DFT results

When NiPt intermetallic (I4₁/amd) (constrained to the NiCu lattice) is calculated with DFT-PBE, the mean Fermi velocity ⟨vF⟩ is 2.503 10⁵ m/s, the spin polarization around the Fermi energy is -16.29 %, the maximum site-projected spin moment is 0.431 μ_B, the ħω_p (directional average) is 5.705 eV, the Drude plasma frequency for light polarized in the basal plane is 6.102 eV and the c-axis Drude plasma frequency is 4.815 eV. Measurements on unstrained Ni0.5Pt0.5 (alloy, Fm-3m) find an ordered moment of 0.28 μB (for Ni, magnetic diffuse neutron scattering). We ran DFT-HSE06 on strontium zirconate (Pm3̄m) (constrained to the SrTiO₃ lattice) and found that its calculated electronic band gap is 5.27 eV. When CsCl-type MnHg (Pm3̄m) is calculated with DFT (LDA), the density of states N(E) averaged over approximately EF ± 0.4 eV is 0.634 states/eV per atom and the maximum site-projected spin moment is 3.408 μ_B. In the lab, it shows an ordered moment of 3.9 μB (for Mn, neutron diffraction). We ran DFT-PBE on InGa₃Al₂N₆ (indium gallium aluminum nitride) (P4̄m2) ((110) in-plane biaxial strain of -0.75%) and found that its unit-cell parameter a is 3.237 Å, its unit cell dimension c is 13.66 Å, its theoretical density is 5.358 g/cm³, its mean nearest-neighbour (NN) spacing is 1.956 Å, its minimum first-shell distance around In is 2.139 Å and its maximum first-shell In–neighbour separation r_max is 2.139 Å. We ran PET-OMat-S (machine-learned potential) on Al2B2N3Sb (Cm) and found that its cell volume per atom is 14.0 Å3/atom. When ilmenite-type MnGeO3 (R-3) (-2.4% uniaxial strain along [0001]) is calculated with SevenNet-l3i5 (machine-learned potential), the cell volume per atom is 10.8 Å3/atom. Measurements on unstrained MnGeO3 (Pbca) find a volume of 12.20 Å³/atom (diffraction). When Ge₃Si₁₁ (Imm2) (at 3 GPa) is calculated with GFN1-xTB (tight binding) (remark: doubtful), the average electron effective mass is 0.45 m_e. When LiAuF6 (R-3) (+0.8% biaxial strain in the (0001) plane) is calculated with SevenNet-0 (machine-learned potential), the cell volume per atom is 13.5 Å3/atom.